crystal, space group, case, method, remark, result, experiment
B2 TiCo, Pm-3m, +3% biaxial strain in the (110) plane, DFT (LDA), doubtful, volume 12.5 Å³ per atom, -
NaTlSe2, R-3m, -, revTPSS, doubtful: the gap is so narrow that the bands may be inverted, mean electron mass 0.31 electron masses, -
InGa3N2As2, P3m1, -, DFT-r2SCAN, without LO-TO splitting, top optical phonon 614 cm⁻¹, -
K2TaSCl5, I4mm, -, DD-RSH-CAM, -, computed smallest direct gap 4.832 eV, -
LiBa2CuBi2, P-6m2, -, PET-MAD-S 1.6+D3(BJ) (machine-learned potential), -, bulk modulus 33 GPa, -
V3W5, P4/mmm, -, DFT-HSE06, -, bulk modulus 286 GPa, -
Ca4Cu4SbAs3, I4mm, -, r²SCAN+SOC, -, energy of formation -0.81 eV per atom, -
YZr2Al6, P6/mmm, -, DFT-HSE06, -, lowest optical phonon at the zone centre (negative if imaginary) 132.0 cm⁻¹, -
In3GaP2As2, Amm2, +2.25% shear strain between [100] and [010], PET-MAD-S 1.6 (machine-learned potential), -, energy relative to the unstrained cell 0.855 meV/atom; shear stress 0.463 GPa, -
K2SeO3, P-3m1, -, GW (G0W0@HSE06), -, computed band gap 7.50 eV, -
Y2Fe4Si3Ge, Amm2, -, DFT-PBEsol, -, longitudinal speed of sound in a polycrystal 6.455 km/s; transverse speed of sound in a polycrystal 3.639 km/s; elastic Debye temperature 491.9 K, -
GaSn2, C2/m, -, DFT-PBEsol, -, volume 23.8 Å³ per atom, -
V4SiSnC2, P-6m2, -, RPA@r²SCAN, -, energy of formation -0.45 eV per atom, -
MgMoAu2, P4/mmm, -, TM, -, mean Fermi velocity 5.521 10⁵ m/s, -
Ru2Pd4NiPtGe4, I-42m, -, DFT (LDA), doubtful: it includes the strain energy of another functional's geometry, energy of mixing from RuPd2NiGe2 and RuPd2PtGe2 in the P-4m2 structure 10.52 meV/atom, -
3R-ZrCl2, R3m, -, optB88-vdW, -, volume 21.5 Å³ per atom, volume 21.33 Å³/atom (diffraction)
MgAg2GeS4, I-42m, -, evGW@r²SCAN, -, computed smallest direct gap 2.509 eV, -
ordered Ge0.5Si0.5C, P-4m2, P = 2.5 GPa, GFN1-xTB (tight binding), -, volume 11.6 Å³ per atom, -
Cu2TlAlSeS3, P1, -, DFT (LDA), -, volume 20.2 Å³ per atom, -
WVC2, P-6, -, HSE03, -, computed band gap 0.00 eV, -
Hf4N3O, Cmmm, -, HSE03+SOC, -, density of states within about 0.2 eV of the Fermi level 0.297 states/eV per atom, -
Ga2In5As2Sb5, R3m, -, DFT-HSE06, -, energy of formation -0.25 eV per atom, -
LuRu3B, Pm-3m, -, HISS+SOC, -, density of states within about 0.2 eV of the Fermi level 0.571 states/eV per atom, -
Nb7Pt, I4/mmm, -, DFT-HSE06, -, bulk modulus 203 GPa, -
Na2CrSnI6, R3, -, DFT (LDA), -, net moment 0.40 μB per atom, -
Ti4TaAg3Al2, P4mm, -, DFT-HSE06, -, computed band gap 0.00 eV, -
Zr2N, P42/mnm, on the lattice of Ti2N, DFT-r2SCAN, -, mean distance to the nearest neighbour 2.045 Å; mean distance from the Zr site to its 3 nearest neighbours 2.079 Å, -
Ga3Al2AsBi4, Imm2, with the lattice vectors of Ga3Al2AsSb4, DFT-PBEsol, -, computed band gap 0.00 eV, -
Ba2TcH7, Cm, +4.5% shear deformation between [001] and [010], DFT-PBEsol, doubtful: the cell may not be fully relaxed; without LO-TO splitting, top optical phonon 1939 cm⁻¹, -
SrAg2Au, R3m, -, DFT-r2SCAN, -, energy of formation -0.36 eV per atom, -
Be2ZnSe3, Cc, -, DFT-r2SCAN, -, shortest distance from Be to its first shell of neighbours 2.224 Å; longest distance from Be to its first shell of neighbours 2.270 Å, -
CoAu5, Cmmm, -, DFT-PBEsol, not the ground state, net moment 0.29 μB per atom, -